Computed values

Co₅NiGe₃ in No. 193, at a pressure of 4 GPa | GGA-PBEsol | lattice constant a 6.839 Å | unit cell dimension c 4.908 Å | density 9.543 g cm⁻³ | average nearest-neighbour interatomic distance 2.335 Å | minimum distance from Ge to its nearest neighbors 2.276 Å | distance from germanium to the furthest atom in its first coordination sphere 2.665 Å
Sn₃Rh₅ in No. 65 | r²SCAN | lattice constant a 7.347 Å | lattice constant b 8.420 Å | unit cell dimension c 4.146 Å | density 11.27 g cm⁻³ | average nearest-neighbour interatomic distance 2.697 Å | minimum distance from Rh to its nearest neighbors 2.611 Å
Al₂PdRhFe₂Ti₂ in No. 115 | GGA-PBEsol | lattice constant a 4.200 Å | unit cell dimension c 5.958 Å | density 7.436 g cm⁻³ | average nearest-neighbour interatomic distance 2.565 Å
C₁₀H₈I₂F₂N₂Pt in No. 2, at a pressure of 0.5 GPa | r²SCAN+D3(BJ) | lattice constant a 6.693 Å | lattice constant b 7.564 Å | unit cell dimension c 7.994 Å | density 3.325 g cm⁻³ | average nearest-neighbour interatomic distance 1.304 Å | first-shell ⟨d⟩ at the I site 2.616 Å
Nb3MoCu2Al6 in P3m1 | r²SCAN | lattice constant a 5.100 Å | unit cell dimension c 7.868 Å | density 6.218 g cm⁻³ | average nearest-neighbour interatomic distance 2.591 Å | minimum distance from Mo to its nearest neighbors 2.818 Å | distance from molybdenum to the furthest atom in its first coordination sphere 3.131 Å
C18H8N4O2 in C2/m, at 2 GPa | r²SCAN+D3(BJ) | lattice constant a 10.08 Å | lattice constant b 15.73 Å | unit cell dimension c 3.535 Å | density 1.852 g cm⁻³ | average nearest-neighbour interatomic distance 1.200 Å | minimum distance from H to its nearest neighbors 1.081 Å [experiment: C18H8N4O2 (C2/m): a = 10.591, b = 16.035, c = 3.802 Å (296 K, X-ray diffraction, on the paper's own axes)]
MnNi2 in P21/m, +1.5% uniaxial strain along [100] | GGA-PBEsol | lattice constant a 2.518 Å | lattice constant b 4.023 Å | unit cell dimension c 6.539 Å | density 8.803 g cm⁻³ | average nearest-neighbour interatomic distance 2.454 Å | minimum distance from Ni to its nearest neighbors 2.441 Å
Pb6CdS7 in I4/mmm | r²SCAN | lattice constant a 4.201 Å | unit cell dimension c 41.28 Å | density 7.200 g cm⁻³ | average nearest-neighbour interatomic distance 2.782 Å | minimum distance from Cd to its nearest neighbors 2.613 Å | distance from cadmium to the furthest atom in its first coordination sphere 2.971 Å